{"compound": "chalcopyrite-type CuPN2", "method": "r²SCAN", "conduction-band effective mass [m_0]": 0.41}
{"compound": "monoclinic Sn4Si7C", "space_group": "#6", "system": "biaxial ε∥ = -1%, (010) plane", "method": "r²SCAN", "D(E) averaged from about 0.4 eV below to about 0.4 eV above EF [states/eV per atom]": 0.125, "E_strained − E_unstrained [meV/atom]": 2.284, "mean in-plane stress σ∥ (positive = tensile) [GPa]": -1.557}
{"compound": "orthorhombic CoMo5Ti2", "space_group": "#47", "system": "under uniaxial strain of +2% in the [100] direction", "method": "PET-OMat-S (machine-learned potential)", "E_strained − E_unstrained [meV/atom]": 4.262, "stress along the uniaxial loading direction (positive for tension) [GPa]": 4.428}
{"compound": "monoclinic HfAg2Rb2Te4", "space_group": "#12", "system": "biaxial ε∥ = +1%, (001) plane", "method": "HSE", "calculated min. direct gap [eV]": 0.534}
{"compound": "BaCaCdSb2", "space_group": "Cmc21", "system": "+2% uniaxial strain along [100]", "method": "HSE", "calculated min. direct gap [eV]": 0.903, "E_strained − E_unstrained [meV/atom]": 2.576, "stress along the uniaxial loading direction (positive for tension) [GPa]": 1.297}
{"compound": "ε-Bi2O3", "space_group": "#56", "system": "under uniaxial strain of -1% in the [100] direction", "method": "evGW0@PBEsol", "E_onset (α = 10 μm⁻¹) [eV]": 4.026, "R(589 nm) [%]": 16.24, "589 nm refractive index": 2.350, "extinction coefficient κ (λ = 589 nm)": 0.000, "193 nm refractive index": 2.382, "extinction coefficient κ (λ = 193 nm)": 1.596, "experiment": "unstrained Bi2O3 (P21/c): refractive index 2.48 (at 580 nm)"}
{"compound": "HfNbSe2Te2", "space_group": "P3m1", "method": "rVV10", "D(E) averaged from about 0.2 eV below to about 0.2 eV above EF [states/eV per atom]": 0.582}
{"compound": "orthorhombic PdLi2S2", "space_group": "#36", "method": "vdW-DF-C09", "conduction-band effective mass [m_0]": 0.72}
{"compound": "monoclinic V2ZnCaO7", "space_group": "#5", "method": "r²SCAN", "conduction-band effective mass [m_0]": 2.22}
{"compound": "InAl3P4", "space_group": "Amm2", "system": "+2% biaxial strain in the (100) plane, other dimensions held", "method": "GW (G0W0 from LDA)", "calculated min. direct gap [eV]": 2.147}
{"compound": "tetragonal PdNiCo2", "space_group": "#129", "method": "EAM (force field)", "lowest ω_opt(Γ) (< 0 if imaginary) [cm-1]": 72.93}
{"compound": "monoclinic ordered LaZn1.5Hg2.5", "space_group": "#5", "method": "r²SCAN", "calculated energy band gap [eV]": 0.0}
{"compound": "hexagonal CHF3", "space_group": "#173", "system": "3 GPa", "method": "optPBE-vdW", "remark": "doubtful", "directionally averaged hole effective mass (harmonic mean) [m_0]": 6.785}
{"compound": "trigonal Bi2RaO6", "space_group": "#162", "method": "r²SCAN", "elastic stiffness constant C13 [GPa]": 43.09, "elastic stiffness constant C33 [GPa]": 81.32, "elastic stiffness constant C44 [GPa]": 29.23, "ν (Hill average)": 0.319, "longitudinal wave velocity of the polycrystalline aggregate [km/s]": 3.923, "aggregate shear-wave velocity VS [km/s]": 2.021}
{"compound": "FeGa4Al", "space_group": "I4/mcm", "method": "r²SCAN", "D(E) averaged from about 0.4 eV below to about 0.4 eV above EF [states/eV per atom]": 0.398, "spin polarization ratio near the Fermi energy [%]": -32.35, "largest single-site spin moment (m_max) [μB]": 1.593}
{"compound": "orthorhombic Al2InSb3", "space_group": "#44", "method": "DFT-LDA", "aggregate shear-wave velocity VS [km/s]": 2.418, "Debye temperature from elastic wave velocities [K]": 257.8}
{"compound": "monoclinic GaNbTaC", "space_group": "#6", "method": "MS2", "D(E) averaged from about 0.2 eV below to about 0.2 eV above EF [states/eV per atom]": 0.344}
{"compound": "C8H2Cl4O4", "space_group": "C2/m", "method": "BEEF-vdW", "remark": "doubtful", "conduction-band effective mass [m_0]": 2.56}
{"compound": "tetragonal Sn2Cu4Sr", "space_group": "#140", "method": "PBEsol+SOC", "calculated energy band gap [eV]": 0.0}
{"compound": "bismuthinite (Bi2S3)", "space_group": "#62", "system": "biaxial ε∥ = -1.5%, (100) plane", "method": "r2SCAN+rVV10", "calculated energy band gap [eV]": 1.6, "experiment": "unstrained Bi2S3 (orthorhombic, Pnma): band gap 1.25 eV"}
{"compound": "Ce2O2Cl5", "space_group": "Cmmm", "system": "-2.25% biaxial strain in the (010) plane", "method": "r²SCAN", "a [Å]": 8.313, "b lattice parameter [Å]": 14.07, "length of lattice vector c [Å]": 4.026, "theoretical density [g/cm³]": 3.452, "⟨dNN⟩ [Å]": 2.441, "shortest Cl–neighbor distance in the first coordination shell [Å]": 2.761}
{"compound": "Ga3Al2N4Sb", "space_group": "Cm", "method": "PET-OMat-S (machine-learned potential)", "formation enthalpy [eV per atom]": -0.5}
{"compound": "tetragonal HfScP", "space_group": "#129", "method": "HSEsol", "calculated energy band gap [eV]": 0.0}
{"compound": "rhombohedral InSbTe2", "space_group": "#160", "method": "rVV10", "remark": "without LO-TO splitting", "highest optical phonon frequency at Γ [cm-1]": 134}
{"compound": "tetragonal AlGaFe", "space_group": "#107", "method": "DFT-LDA", "volume per atom [Å³/atom]": 12}
{"compound": "orthorhombic Mo2U", "space_group": "#63", "method": "HSE", "D(E) averaged from about 0.4 eV below to about 0.4 eV above EF [states/eV per atom]": 1.146}
{"compound": "monoclinic ZnNaRbSe2", "space_group": "#15", "method": "HSE", "calculated energy band gap [eV]": 2.8}
{"compound": "orthorhombic C7BrF4N", "space_group": "#33", "method": "rVV10", "volume per atom [Å³/atom]": 14, "experiment": "volume 14.34 Å³/atom (180 K, diffraction)"}
{"compound": "TaVIr10", "space_group": "Imm2", "method": "PET-OMat-S (machine-learned potential)", "incompressibility [GPa]": 316}
{"compound": "monoclinic NbTiVS6", "space_group": "#8", "method": "rev-vdW-DF2", "avg. NN distance at the Ti site (6 neighbors) [Å]": 2.435}
{"compound": "tetragonal AgPt4CoRu2", "space_group": "#123", "method": "r²SCAN", "magnetic moment per atom [μ_B/atom]": 0.8}
{"compound": "monoclinic V2NiMnO7", "space_group": "#5", "system": "under uniaxial strain of -4.5% in the [001] direction", "method": "HSE", "remark": "not the ground state; doubtful: it relaxed to a cell whose proportions differ from the given one's by over 8%", "volume per atom [Å³/atom]": 12}